First-principles data

Crystal, Functional, N(E) within ~0.2 eV of EF [states/eV per atom], Average Fermi velocity [10⁵ m/s], Spin polarisation in the vicinity of the Fermi level [%], Maximum site-projected spin moment [μ_B], experimental value
awaruite (Ni3Fe), WC, 0.742, 3.244, -59.21, 2.845, "ordered moment = 2.75 μB (for Fe, neutron diffraction)"